DFT results

Crystal & Space group & Case & measured & Method & Remark & Result \\
\hline
Hf$_{2}$SrCa$_{2}$O$_{7}$ & I4/mmm, #139 & - & - & DFT-r2SCAN & - & E$_{f}$ -3.48 eV per atom \\
barium selenide & R3m, #160 & cell parameters taken from BaTe & unstrained BaSe (phase not stated): smallest direct gap 3.66 eV (2 K, at X) & DFT-HSE06 & - & calculated minimum vertical band gap 2.935 eV \\
CdAg$_{2}$GeS$_{4}$ & I$\bar{4}$2m, #121 & - & - & PBEsol+D3(BJ) & - & cell volume per atom 22.0 Å³ per atom \\
ZrLi$_{2}$RbKTe$_{4}$ & P2, #3 & - & - & DFT-r2SCAN & without LO-TO splitting & highest phonon wavenumber at q = 0 (without LO–TO splitting) 367 cm⁻¹ \\
GaAgCl$_{3}$Br & P1, #1 & - & - & DFT (LDA) & - & cell volume per atom 25.6 Å³ per atom \\
wurtzite CdTe & P63mc & +1.5% biaxial strain in the (11-20) plane & unstrained CdTe (F-43m): volume 34.01 Å³/atom (diffraction) & MS1 & - & cell volume per atom 35.7 Å³ per atom \\
InAuNi & Imma, #74 & +3% [010] uniaxial strain & - & OFR2 & - & density of states N(E) averaged over approximately E$_{F}$ ± 0.2 eV 0.428 states/eV per atom; energy difference ΔE with respect to the unstrained lattice 3.620 meV per atom; axial stress under uniaxial loading (tensile positive) 2.260 GPa \\
B19 IrW & - & ε$_{biax}$ = -2.25% in the (010) plane & - & SevenNet-0 (machine-learned potential) & - & energy difference ΔE with respect to the unstrained lattice 18.20 meV per atom; avg. in-plane stress (+ = tension) -7.541 GPa \\
Cd$_{3}$MgS$_{3}$Se & P3m1, #156 & - & - & DFT-r2SCAN & - & minimum optical phonon frequency ω$_{min}$ at the Γ point (imaginary modes negative) 32.46 cm⁻¹ \\
SrBa$_{3}$H$_{6}$Br$_{2}$ & Cm, #8 & - & - & DFT-r2SCAN & doubtful & hole effective mass (harmonic mean over directions) 0.416 m0 \\
L11 PtCu & R-3m & at 9 GPa & - & MACE-MPA-0 (machine-learned potential) & without LO-TO splitting & highest phonon wavenumber at q = 0 (without LO–TO splitting) 249 cm⁻¹ \\
MnIr2Al3 & P4/mmm & - & - & DFT-HSE06 & doubtful: it relaxed to a cell whose proportions differ from the given one's by over 8%; without LO-TO splitting & highest phonon wavenumber at q = 0 (without LO–TO splitting) 431 cm⁻¹ \\